Computed values

Calculations on Co<sub>2</sub>RuGeSi<sub>2</sub> in P4mm with HISS yield a magnetic moment of 0.33 μB/atom.
With DFT (PBEsol), we obtain for Fe2Ga3 in P-3m1 a magnetic moment of 0.76 μB/atom.
With r2SCAN meta-GGA, we obtain for Hf2Mn3Fe in P63/mmc a magnetic moment of 1.61 μB/atom.
Calculations on ordered Zr<sub>0.5</sub>Ti<sub>1.5</sub>CuAu<sub>3</sub> in I4mm with r2SCAN meta-GGA yield a magnetic moment of 0.17 μB/atom.
Calculations on a (001)-oriented VK<sub>2</sub>Br<sub>6</sub> surface in C2/m (5.9 Å film) with r²SCAN+D3(BJ)-ATM yield a magnetic moment of 0.11 μB/atom.
Calculations on Au<sub>4</sub>Cr in I4/m with r2SCAN meta-GGA yield a magnetic moment of 0.82 μB/atom.
With r2SCAN meta-GGA, we obtain for a (010)-oriented CrSrBaO<sub>4</sub> surface in P2<sub>1</sub>/m (8.7 Å film) a magnetic moment of 0.29 μB/atom.
Calculations on the (10-10) surface of Fe3Co2Pt in P-3m1 (7.0 Å film) with r2SCAN meta-GGA yield a magnetic moment of 2.27 μB/atom.
With DFT-LDA, we obtain for a two-dimensional structure of V<sub>2</sub>MgCl<sub>6</sub> in C2/m (2 layers) (remark: not the ground state) a magnetic moment of 0.67 μB/atom.
Calculations on PtFeO<sub>3</sub> in Cmmm with DFT (PBEsol) yield a magnetic moment of 0.60 μB/atom.
Calculations on a (100) film of SrMnSi (about 10 Å thick (on the ordered crystal's own axes)) with HSE06 hybrid DFT yield a magnetic moment of 1.07 μB/atom.
Calculations on a (001)-oriented CuPd<sub>3</sub>Fe surface in Cmcm (7.7 Å film) with r2SCAN meta-GGA yield a magnetic moment of 0.87 μB/atom.
With DFT (PBEsol), we obtain for a (101)-oriented Co<sub>4</sub>Ir surface in I4/mmm (7.6 Å film) a magnetic moment of 1.37 μB/atom.
With HSE06 hybrid DFT, we obtain for Fe4PdNi7 in Cmmm a magnetic moment of 1.50 μB/atom.
Calculations on rubidium manganese bromide in P6<sub>3</sub>/mmc with WC (remark: not the ground state) yield a magnetic moment of 1.00 μB/atom.
With DFT (PBEsol), we obtain for a (100)-oriented CoFe<sub>5</sub>Mn<sub>2</sub> surface in I4mm (7.9 Å film) a magnetic moment of 2.02 μB/atom.
With r2SCAN meta-GGA, we obtain for NiCo in R-3m a magnetic moment of 1.27 μB/atom. Experiment gives NiCo (alloy, Fm-3m) a saturation moment per atom of 1.235 μB (magnetic induction).
With DFT (PBEsol), we obtain for FeMn<sub>5</sub>Ni<sub>6</sub> in C2/m (remark: doubtful) a magnetic moment of 0.77 μB/atom.
Calculations on a (100)-oriented MnRbP surface in P4/nmm (13.4 Å film) with DFT (PBEsol) yield a magnetic moment of 0.67 μB/atom.
With PBEsol+SOC, we obtain for a (110)-oriented Al<sub>2</sub>Co<sub>3</sub>Ti<sub>5</sub> surface in P4/mmm (4.0 Å film) a magnetic moment of 0.11 μB/atom.
With DFT-LDA, we obtain for a (11-20)-oriented OsCrKO<sub>6</sub> surface in P312 (7.6 Å film) (remark: not the ground state) a magnetic moment of 0.11 μB/atom.
With DFT (PBEsol), we obtain for CrFePd2Pt4 in P4/mmm a magnetic moment of 0.89 μB/atom.
With DFT (PBEsol), we obtain for a (11-20)-oriented CrTl<sub>2</sub>NaCl<sub>6</sub> surface in P-3m1 (10.3 Å film) a magnetic moment of 0.30 μB/atom.
Calculations on monoclinic NaRuF₆ (sodium ruthenium fluoride) in C2, #5 with DFT (PBEsol) yield a magnetic moment of 0.38 μB/atom.